{"compound": "tetragonal MgH2", "experimental value": "formation enthalpy = -75.31 kJ/mol", "method": "rev-vdW-DF2", "formation enthalpy [eV per atom]": -0.25}
{"compound": "marcasite CrSb2", "experimental value": "a = 6.02 Å (γ oP6, on the paper's own axes)", "method": "revPBE+D3", "remark": "D3 may have made this false", "lattice parameter a [Å]": 5.928, "lattice parameter b [Å]": 6.786, "unit cell dimension c [Å]": 3.271}
{"compound": "yttrium aluminum garnet (Y3Al5O12)", "experimental value": "formation enthalpy = -7177 kJ/mol (298 K, calorimetry)", "method": "PBE+D3", "formation enthalpy [eV per atom]": -3.34}
{"compound": "TlGaTe2", "space_group": "I4/mcm, tetragonal", "method": "HSE06+D3", "calculated min. direct gap [eV]": 0.67}
{"compound": "WAl4", "space_group": "Cm, monoclinic", "method": "rVV10", "formation enthalpy [eV per atom]": -0.13}
{"compound": "Fe3Al2Si4", "space_group": "Cmcm, orthorhombic", "method": "LAK", "calculated min. direct gap [eV]": 0.33}
{"compound": "inverse spinel MgIn2S4", "space_group": "Imma, orthorhombic", "method": "PBEsol", "lattice parameter a [Å]": 7.623, "lattice parameter b [Å]": 7.545, "unit cell dimension c [Å]": 10.684}
{"compound": "antifluorite Mg2Pb", "experimental value": "formation enthalpy = -12.6 kcal/mol", "method": "r2SCAN, corrected for spin-orbit coupling", "formation enthalpy [eV per atom]": -0.19}
{"compound": "Ti5Si3", "space_group": "P6_3/mcm, hexagonal", "experimental value": "volume = 15.57 Å³/atom (diffraction)", "method": "PET-OMATPES (a learned potential that was trained on r2SCAN), at its own relaxed structure and not DFT's", "volume per atom [A^3/atom]": 15.3}
{"compound": "γ-Si3N4", "space_group": "Fd-3m", "experimental value": "Si3N4 (P63/m): volume = 10.39 Å³/atom (200 K, diffraction)", "method": "optB88-vdW", "volume per atom [A^3/atom]": 8.4}
{"compound": "monoclinic GeP", "space_group": "C2/m, monoclinic", "system": "on the r2SCAN+rVV10 structure", "method": "AFQMC", "cohesive energy (Ec) [eV per atom]": 3.82}
{"compound": "dolomite CaMg(CO3)2", "experimental value": "bulk modulus = 94.3 GPa (dolomite, 298 K)", "method": "r2SCAN, Reuss's bound at 300 K", "incompressibility [GPa]": 89}
{"compound": "BiCdO2Cl", "space_group": "P2_1/m, monoclinic", "method": "HSEsol", "formation enthalpy [eV per atom]": -1.26}
{"compound": "CaCuP2O7", "space_group": "P2_1/c, monoclinic", "method": "r2SCAN+U", "lattice parameter a [Å]": 5.225, "lattice parameter b [Å]": 8.044, "unit cell dimension c [Å]": 13.274, "β angle [°]": 111.66}
{"compound": "Cs2HfF6", "space_group": "P-3m1, trigonal", "method": "vdW-DF2", "remark": "without LO-TO splitting", "highest-frequency Γ mode without LO–TO splitting [cm-1]": 552}
{"compound": "LaRh", "space_group": "Cmcm, orthorhombic", "experimental value": "formation enthalpy = -113 kJ/mol (298 K, high temperature calorimetry)", "method": "PBE+D3", "formation enthalpy [eV per atom]": -0.69}
{"compound": "KPb2Cl5", "space_group": "P2_1/c, monoclinic", "method": "optB86b-vdW", "remark": "it relaxed far from the starting structure", "lattice parameter a [Å]": 8.827, "lattice parameter b [Å]": 7.892, "unit cell dimension c [Å]": 12.455, "β angle [°]": 90.03}
{"compound": "Rb5Li6B11O22", "space_group": "C2, monoclinic", "method": "vdW-DF3-opt2", "lattice parameter a [Å]": 11.605, "lattice parameter b [Å]": 7.124, "unit cell dimension c [Å]": 13.683, "β angle [°]": 106.55}
{"compound": "BaMn2Sb2", "space_group": "I4/mmm, tetragonal", "method": "PBE+U", "volume per atom [A^3/atom]": 29.9}
{"compound": "C15 ScAl2", "experimental value": "formation enthalpy = -141.6 kJ/mol, or -0.4892 eV/atom (reaction calorimetry)", "method": "PBE+D3", "formation enthalpy [eV per atom]": -0.50}
{"compound": "eulytite (Bi4Si3O12)", "method": "BEEF-vdW", "formation enthalpy [eV per atom]": -2.03}
{"compound": "Sr2InNbO6", "space_group": "P21/c", "method": "r2SCANh", "ion-clamped dielectric constant": 4.12}
{"compound": "orthorhombic YFeO3", "space_group": "Pnma", "method": "r2SCAN", "remark": "the highest of several in any direction; with HSE06's ε∞", "νLO(Γ) [cm-1]": 689}
{"compound": "B20 CoSi", "experimental value": "bulk modulus = 207 GPa", "method": "HSEsol", "incompressibility [GPa]": 271}
{"compound": "NaCl-type BaSe", "system": "on the r2SCAN+rVV10 structure", "experimental value": "bulk modulus = 43 GPa (high-pressure x-ray diffraction)", "method": "AFQMC, under hydrostatic pressure", "remark": "in a supercell of 8 atoms, carried to the infinite crystal by the RPA", "incompressibility [GPa]": 41}
{"compound": "K2EuSiSe5", "space_group": "P2_1/c, monoclinic", "system": "on the r2SCAN+rVV10 structure", "experimental value": "band gap = 2.0 eV (monoclinic)", "method": "r2SCAN0", "calculated band gap [eV]": 2.90}
{"compound": "Na2ZnSn2S6", "space_group": "Fdd2, orthorhombic", "method": "PBEsol", "formation enthalpy [eV per atom]": -0.71}
{"compound": "NaNO2", "space_group": "Imm2", "experimental value": "a = 3.665, b = 5.358, c = 5.67 Å (diffraction, on the paper's own axes)", "method": "optB86b-vdW", "lattice parameter a [Å]": 3.504, "lattice parameter b [Å]": 5.436, "unit cell dimension c [Å]": 5.539}
{"compound": "CsGeI3", "space_group": "R3m, rhombohedral", "experimental value": "a = 8.358, c = 10.61 Å (293 K, diffraction)", "method": "r2SCAN", "lattice parameter a [Å]": 8.443, "unit cell dimension c [Å]": 10.825}
{"compound": "mullite-type Bi2Ga4O9", "experimental value": "bulk modulus = 102 GPa (synchrotron powder XRD in diamond anvil cell)", "method": "optB88-vdW", "incompressibility [GPa]": 93}
{"compound": "B2 FeAl", "method": "HSE06", "remark": "in its own antiferromagnetic order", "total magnetic moment per atom [Bohr magnetons per atom]": 0.00}
{"compound": "antifluorite Li2O", "experimental value": "band gap = 8.0 eV", "method": "B3LYP", "calculated band gap [eV]": 7.22}